DFT results

[HSE06] trigonal ordered Cd0.5Zn0.5Te [P3m1], (10-12) face, top layer a half layer of Te, then Zn, from the bulk band edges: E_vac − E_CBM = 4.44 eV
[HSE06] triclinic CrH16C8O2Br2 [P-1], (001) face, top layer a half layer of H, then a half layer of H and C, from the bulk band edges: E_vac − E_CBM = 0.58 eV
[HSE06] orthorhombic cesium europium bromide [Pnma], (010) face, top layer Br, then Eu, from the bulk band edges: IP = 4.74 eV
[r2SCAN+rVV10 with HSE06 band edges] K3NbSe4 [Pnma, no. 62], Tm dopant on a K site, Wyckoff 8d, x = 0.06, y = 0.55, z = 0.29, optimal growth conditions for forming this defect (remark: further charges may be stable): defect formation energy at the valence band maximum (q = +2) = -0.43 eV, defect formation energy at the valence band maximum (q = +1) = 0.67 eV, defect formation energy at the valence band maximum (q = 0) = 2.75 eV
[r2SCAN with HSE06 band edges] delafossite YCuO2 [R-3m], Cl_O (remark: further charges may be stable): (0/1+) defect level above the top of the valence band = 2.67 eV, (0/1+) defect level below the bottom of the conduction band = 1.25 eV, (1-/0) defect level above the top of the valence band = 2.83 eV, (1-/0) defect level below the bottom of the conduction band = 1.09 eV
[r²SCAN] orthorhombic intermetallic YPdZn [Pnma], (100) face, top layer Y, then Zn: workfunction = 2.94 eV
[r2SCAN+rVV10] orthorhombic ScSbTe3 [Pnma], (102) face, top layer Te, then SbTe (out of SbTe3), Te, Sb, Te, Sc, Sc, Te, Sb, 3 Te (out of SbTe3) and Sc, from the bulk band edges: IP = 4.79 eV
[r2SCAN+rVV10] cubic SiAs4Se8 [F-43m], V_Se (q = 0), 16e (0.62, 0.62, 0.62), Se-rich environment: formation energy before relaxation = 2.04 eV, Δμ_tot = 0.0 Bohr magnetons
[r²SCAN] tetragonal intermetallic MoBe12 [I4/mmm], (101) face, top layer Be, then MoBe4: workfunction = 4.62 eV
[HSE06] defect chalcopyrite HgAl2Se4, V_Hg (remark: further charges may be stable): (0/2+) defect level above the top of the valence band = 0.78 eV, (0/2+) defect level below the bottom of the conduction band = 1.63 eV, (1-/0) defect level above the top of the valence band = 0.89 eV, (1-/0) defect level below the bottom of the conduction band = 1.52 eV, (2-/1-) defect level above the top of the valence band = 1.01 eV, (2-/1-) defect level below the bottom of the conduction band = 1.40 eV
[r²SCAN] orthorhombic Ag3PSe4 [Pmn21], (010) face, top layer 2 Se, then 2 Ag, from the bulk band edges: IP = 5.39 eV
[r2SCAN+rVV10] AgScP2S6 [P-31c]: atomic volume = 21.2 Å3/atom; vs expt.: volume 21.28 Å³/atom (diffraction)